Simulation summary

| crystal | symmetry | functional | volume [Å³ per atom] | observed |
|---|---|---|---|---|
| MnNiRhIn | F-43m, #216 | r2SCAN | 14.6 | - |
| Ca3Pd6Bi5 | Immm | r2SCAN | 22.8 | - |
| Hf4C2O | C2/m | r2SCAN | 13.9 | - |
| CuPuCl6 | C2/m, #12 | r2SCAN+rVV10 | 25.6 | - |
| (NH4)2PO2NH2S | P-1, #2 | r2SCAN+rVV10 | 9.3 | volume = 9.70 Å³/atom (diffraction) |
| Ba3In2Si2 | Immm, #71 | r2SCAN | 34.1 | - |
| Ta2SnB | P63/mmc, #194 | r2SCAN | 16.1 | - |
| Zr2WGe2 | P4/mbm, #127 | r2SCAN | 17.8 | - |
| Sc3P | Cmcm, #63 | r2SCAN | 20.5 | - |
| Na3LiHf2O6 | C2/m, #12 | r2SCAN | 11.7 | - |
| Zr3CoGa3 | C2/m, #12 | r2SCAN | 17.9 | - |
| In4Ga | P4/nbm, #125 | r2SCAN | 25.4 | - |
| Sr2IrPtZn6 | Fm-3m, #225 | r2SCAN | 22.3 | - |
| La2Ir3AuSb4 | P-4m2, #115 | r2SCAN | 22.6 | - |
| Cs3Ge2BO7 | C2/c, #15 | r2SCAN | 18.3 | - |
| Y2Mn2Ga2C | C2/m | r2SCAN | 17.6 | - |